According to DFT-PBEsol, AuCu7In4 [P-3m1] has a formation energy from the elements of 0.03 eV/atom.

According to PW91, Sn3Si5 [Amm2] (remark: doubtful: it includes the strain energy of another functional's geometry) has a formation energy from the elements of 0.17 eV/atom.

According to DFT (r2SCAN), GeHf2O8Sn [P2/m] (remark: doubtful: it includes the strain energy of another functional's geometry) has a formation energy from the elements of -2.84 eV/atom.

According to DFT (LDA), MoTa3Co8 [P3m1] has a formation energy from the elements of -0.26 eV/atom.

According to DFT-PBE, AlCuO8W2 [C2/c] (remark: doubtful: it includes the strain energy of another functional's geometry) has a formation energy from the elements of -2.05 eV/atom.

According to DFT (r2SCAN), Cd3S3SeZn [Pm] has a formation energy from the elements of -0.82 eV/atom.

According to DFT-PBE, Co2PTa [I4_1/amd] has a formation energy from the elements of -0.53 eV/atom.

According to PBE+U, Eu3GaAl2Si3 [P63/mmc] has a formation energy from the elements of -0.46 eV/atom.

At the DFT-PBEsol level, AgTa2 [Cmmm] (remark: doubtful: it includes the strain energy of another functional's geometry) shows a formation energy from the elements of 0.28 eV/atom.

According to MACE-MPA-0+D3(BJ) (machine-learned potential), AlGaIn2O6 [Cm] has a formation energy from the elements of -2.11 eV/atom.

According to PBE+U, Gd3Ag4Si6 [I4/mmm] has a formation energy from the elements of -0.29 eV/atom.

At the DFT-PBE level, HfNb2Se8Zr [P2/m] shows a formation energy from the elements of -0.66 eV/atom.

According to MACE-MPA-0 (machine-learned potential), Ge3Hf2O10 [C2/m] has a formation energy from the elements of -2.24 eV/atom.

At the DFT (r2SCAN) level, FeRu2V [Fm-3m] (remark: doubtful: it includes the strain energy of another functional's geometry) shows a formation energy from the elements of -0.21 eV/atom.

At the DFT (LDA) level, AlGaIn2Se6 [P-6m2] shows a formation energy from the elements of -0.46 eV/atom.

At the PBE+U level, olivine AsFeLiO4 [Pnma] shows a formation energy from the elements of -1.93 eV/atom.

Measurements on AlCu (C2/m) find a formation enthalpy of -9.8 kcal/mol, or -0.212 eV/atom (298 K). At the DFT-PBE level, eta2-AlCu [C2/m] (initial structure: P-1) shows a formation energy from the elements of -0.23 eV/atom.

Measurements on CTi (Fm-3m) find a formation enthalpy of -186 kJ/mol (298 K, calorimetry). According to rev-vdW-DF2, rock-salt CTi [Fm-3m] has a formation energy from the elements of -0.99 eV/atom.

According to DFT-PBE, CdMgS4Zn2 [P3m1] has a formation energy from the elements of -0.89 eV/atom.

According to PET-OMAD-S (machine-learned potential), AsCd2RbS [I-4m2] has a formation energy from the elements of -0.44 eV/atom.

According to DFT (LDA), ordered Ge2.5Si0.5N4 [I-4] (remark: doubtful: it includes the strain energy of another functional's geometry) has a formation energy from the elements of -0.57 eV/atom.

According to DFT (LDA), CdGeO4Pb2 [I4mm] (remark: doubtful: it includes the strain energy of another functional's geometry) has a formation energy from the elements of -1.19 eV/atom.

According to DFT-PBE, LaNbO4 [P-4m2] has a formation energy from the elements of -2.83 eV/atom.

Experiment gives CdO (monteponite, Fm-3m) a formation enthalpy of -258.2 kJ/mol. According to DFT (r2SCAN), wurtzite CdO [P63mc] has a formation energy from the elements of -1.18 eV/atom.

At the DFT-PBEsol level, As3Ga2In4P3 [Cm] shows a formation energy from the elements of -0.23 eV/atom.

According to PET-MAD-S 1.6 (machine-learned potential), AlGa5Sb6 [C222] has a formation energy from the elements of -0.24 eV/atom.

When ZrTiO4 (Pbcn) is measured, the formation enthalpy is -2024.1 kJ/mol (298 K). According to DFT-PBEsol, ordered Zr0.5Ti0.5O2 [R-3m] has a formation energy from the elements of -3.16 eV/atom.

At the SevenNet-l3i5 (machine-learned potential) level, ordered Ga0.5Al0.5N [Pmc2_1] shows a formation energy from the elements of -0.98 eV/atom.

At the DFT-PBE level, L12 NbRh3 shows a formation energy from the elements of -0.54 eV/atom.

At the DFT-PBE level, Ag5Ni4Sn3 [P3m1] (remark: doubtful: it includes the strain energy of another functional's geometry) shows a formation energy from the elements of 0.12 eV/atom.

In experiments on AlIr (Pm-3m), the formation enthalpy is -185 kJ/mol (give or take 0.018, by direct synthesis calorimetry). According to DFT-PBE, AlIr [Pnma] (remark: doubtful: it includes the strain energy of another functional's geometry) has a formation energy from the elements of -0.61 eV/atom.

According to DFT (r2SCAN), HfNRu [Pm] has a formation energy from the elements of -0.66 eV/atom.